DFT results

Formula & Space group & System & Functional & Calculated Eg^dir [eV] & expt. \\
\hline
SrV2PdO8 & P-3 & - & LC-ωPBE & 9.020 & - \\
spinel CdGa2O4 & Fd-3m & - & HSE03 & 3.269 & band gap 3.5 eV (powder, diffuse reflectance) \\
ordered In0.25Al0.75Sb & Pmm2 & -1.6% axial strain in the [100] direction & PBE0 & 2.257 & - \\
zircon-type HfSiO4 & - & - & AM05 & 5.857 & - \\
ordered Si0.75Ge0.25O2 & R-3 & - & HSE06 & 4.919 & - \\
GaNbO4 & I41md & - & revPBE0 & 4.255 & - \\
CdZn3S3Se & R3m & - & sX-LDA & 2.165 & - \\
KBa2PO & P4/mmm & - & PBEsol0 & 1.744 & - \\
LiVF6 & Fm-3m & - & PBE0 & 5.632 & - \\
LiCdPS4 & I-4 & - & DD-RSH-CAM & 5.205 & - \\
Pb4HgZnTe6 & P3m1 & - & HSE06 & 1.213 & - \\
KSrAs & F-43m & with the lattice vectors of KSrP & RS-DDH & 2.423 & - \\